crystal; space group; case; functional; remark; result; measured
CoRhPt4; Cmme; superlattice, 2/2 stacking; PET-OMat-S (machine-learned potential); -; compression modulus 213 GPa; -
Hf4AgHgN2; P-3m1; superlattice, 2/2 stacking; OFR2; -; volume per atom 16.0 Å^3/atom; -
TiGaRuIr; R-3m; superlattice, 2/2 stacking; SevenNet-l3i5 (machine-learned potential); -; compression modulus 238 GPa; -
La2PdPtGa2N2; P21/m; superlattice, 2/2 stacking; DFT-r2SCAN; -; "average nearest-neighbor distance around Pt (CN = 8) 2.645 Å; average nearest-neighbor distance around Pd (CN = 8) 2.638 Å"; -
Gd2NiZn3; Pmm2; -; DFT-PBEsol; -; total magnetic moment per atom 2.40 μB/atom; -
Y2Hf4C3N3; P2/c; superlattice, 2/2 stacking; DFT-r2SCAN; -; "average nearest-neighbor distance around N (CN = 6) 2.359 Å; average nearest-neighbor distance around C (CN = 6) 2.348 Å"; -
Cu2AlGaO4; P2/c; superlattice, 2/2 stacking; DFT-PBEsol; -; average electron effective mass 0.57 m₀; -
BaLu2O2; I4/mmm; -; SevenNet-0 (machine-learned potential); -; compression modulus 47 GPa; -
IrRuO4; P21; 2 + 2 superlattice; DFT-r2SCAN; -; N(E) within ~0.4 eV of EF 0.536 states/eV per atom; -
ordered Hf0.5Zr0.5C; P63/mmc; -; DFT-PBEsol; -; N(E) within ~0.4 eV of EF 0.174 states/eV per atom; -
Ti2AgAu; Pmm2; superlattice, 3/3 stacking; DFT-HSE06; -; "N(E) within ~0.4 eV of EF 0.519 states/eV per atom; spin polarization ratio near the Fermi energy -0.34 %; largest local magnetic moment (spin contribution) 1.362 Bohr magnetons"; -
copper; P6/mmm; -; PET-OMat-S (machine-learned potential); -; volume per atom 12.0 Å^3/atom; Cu (Fm-3m): volume 11.79 Å³/atom (293 K, diffraction)
Cd3Zn3Se2Te4; Pm; -; DFT-r2SCAN; -; E_form -0.61 eV/atom; -
Pb2Hg2S3Se; R3m; -; DFT-PBEsol; -; E_form -0.29 eV/atom; -
Hf4Co2NiPd; Pmm2; 1 + 1 superlattice; DFT (LDA); -; N(E) within ~0.4 eV of EF 0.737 states/eV per atom; -
Ba2RuNbO6; Fm-3m; -; DFT-r2SCAN; -; E_form -2.74 eV/atom; -
La2Au2AlInGa4; Pmm2; superlattice, 2/2 stacking; DFT-PBEsol; -; N(E) within ~0.4 eV of EF 0.299 states/eV per atom; -
Ta2Zr2In2AlGa; P4mm; superlattice, 1/1 stacking; PET-OMAD-S (machine-learned potential); -; "isotropic shear modulus μ (Hill approximation) 38.11 GPa; E_VRH 103.8 GPa; single-crystal elastic constant C11 213.1 GPa; single-crystal elastic constant C12 60.31 GPa; single-crystal elastic constant C13 103.4 GPa; single-crystal elastic constant C33 166.7 GPa"; -
LaVN2; P4/mmm; -; PBEsol+DMFT; -; calculated energy band gap 0.00 eV; -
RbScSeS; Pm; superlattice, 1/1 stacking; DFT-HSE06; -; "D_calc 3.856 g/cc; average nearest-neighbor distance 2.826 Å; unit-cell parameter a 6.791 Å; cell length b 3.921 Å; unit-cell edge length c 8.129 Å; conventional unit-cell parameter β 106.1 deg"; -
CaCdP; C2/m; -; BLYP+D3(BJ); -; calculated energy band gap 1.17 eV; -
MnSeTe; -; freestanding sheet, parallel-stacked bilayer, Se on top of Te; rVV10; doubtful; electron work function 4.64 eV; -
Sr2AgMg; P21/m; -; DFT-r2SCAN; -; volume per atom 35.6 Å^3/atom; -
InSH; Pm; -; MS0; -; calculated energy band gap 2.14 eV; -